Simulation summary

Ge3TeS3Se2 (P3m1) by r²SCAN+D3(BJ) -> near-Fermi-level density of states (DOS, window half-width ≈ 0.2 eV) 0.308 states/eV per atom
orthorhombic HfTi2N2 (Immm) by HSE -> near-Fermi-level density of states (DOS, window half-width ≈ 0.2 eV) 0.272 states/eV per atom, G_VRH 151.2 GPa, Hill-averaged Young's modulus 368.2 GPa, VRH Poisson's ratio 0.217, polycrystalline P-wave velocity 7.134 km/s, aggregate shear-wave velocity V_S 4.287 km/s
tetragonal SrTi2HfO6 (P4/mmm), at a pressure of 6 GPa by r²SCAN -> near-Fermi-level density of states (DOS, window half-width ≈ 0.2 eV) 0.451 states/eV per atom
trigonal Sb2B2P3As (P3m1), with the lattice vectors of Al2B2P3As by r²SCAN -> near-Fermi-level density of states (DOS, window half-width ≈ 0.2 eV) 0.309 states/eV per atom
tetragonal NiIn4Ag (P4/mmm), under biaxial strain of +0.5% in the (001) plane by r²SCAN -> near-Fermi-level density of states (DOS, window half-width ≈ 0.2 eV) 0.403 states/eV per atom
tetragonal PoCl2 (P4/mmm), input structure in space group P4/mmm by HISS -> near-Fermi-level density of states (DOS, window half-width ≈ 0.2 eV) 0.414 states/eV per atom, mean Fermi velocity ⟨v_F⟩ 8.817 10⁵ m/s
orthorhombic Mg2La3Sn (Cmmm), ε_[010] = +1.2%, uniaxial by r²SCAN -> near-Fermi-level density of states (DOS, window half-width ≈ 0.2 eV) 0.909 states/eV per atom, elastic strain energy 0.502 meV atom⁻¹, uniaxial stress (tension positive) 0.437 GPa
rhombohedral MoTe2F (R-3m) by r²SCAN (remark: doubtful: a missing or small moment may come from starting with too little spin, or none) -> near-Fermi-level density of states (DOS, window half-width ≈ 0.2 eV) 0.560 states/eV per atom, mean Fermi velocity ⟨v_F⟩ 3.917 10⁵ m/s
tetragonal TiAgGe2 (P4/nmm), with the lattice vectors of HfAgGe2 by BEEF-vdW -> near-Fermi-level density of states (DOS, window half-width ≈ 0.2 eV) 0.573 states/eV per atom
tetragonal TiCo2Sn (P4/mmm), +1% biaxial (001) strain at constant perpendicular cell length by HSE (remark: doubtful) -> near-Fermi-level density of states (DOS, window half-width ≈ 0.2 eV) 0.154 states/eV per atom, spin polarization near E_F 50.29 %, maximum local spin moment 1.563 μ_B [experiment: unstrained TiCo2Sn (Fm-3m): ordered moment 1.03 μB (for Co, Moment per Co)]
cubic Mn2CoGe (F-43m) by PBEsol+SOC (remark: doubtful: the result may owe much to the strain of another method's geometry) -> near-Fermi-level density of states (DOS, window half-width ≈ 0.2 eV) 1.083 states/eV per atom, maximum local spin moment 3.148 μ_B, max. abs. orbital moment on a single atom 0.055 μ_B
rhombohedral Ti (R-3m), ε_[1-100] = -1.6%, uniaxial by r²SCAN -> near-Fermi-level density of states (DOS, window half-width ≈ 0.2 eV) 1.087 states/eV per atom, mean Fermi velocity ⟨v_F⟩ 2.926 10⁵ m/s, elastic strain energy 2.322 meV atom⁻¹, uniaxial stress (tension positive) -2.298 GPa